First-principles data

ordered ZnS0.5Se0.5 [No. 115], -1% equibiaxial strain in (001); DFT (PBE); static permittivity: 10.0
NiMn2Se4 [No. 227], -1.5% uniaxial deformation along [001]; SevenNet-0 (machine-learned potential); energy relative to the unstrained cell: 0.820 meV/atom; uniaxial stress, positive in tension: -0.956 GPa
high quartz (SiO2), +3.6% shear deformation between [0001] and [11-20]; DFT (PBEsol) (remark: doubtful); hole mass (harmonic mean over directions): 2.304 m_e
B2 TiNi [No. 221], under an applied pressure of 7.5 GPa; MEAM (force field); volume: 12.8 Å³/atom; vs measured: TiNi (P21/m) at ambient pressure: volume = 13.68 Å³/atom (diffraction)
Cr3Si [Fm-3m]; revPBE (remark: doubtful); net moment: 0.47 μB/atom
Mo6O [No. 162]; CHGNet 0.3.0 (machine-learned potential); volume: 15.4 Å³/atom
NbZr3O8 [I4/mmm], at 3 GPa; r2SCAN meta-GGA; lattice constant a: 5.044 Å; lattice constant c: 10.08 Å; density: 6.402 g/cm³; mean distance to the nearest neighbour: 2.171 Å; shortest distance from O to its first shell of neighbours: 2.165 Å; longest distance from O to its first shell of neighbours: 2.191 Å
Ti2TaNbRu4 [No. 123], +1% equibiaxial strain in (001); DFT (PBEsol); volume: 15.0 Å³/atom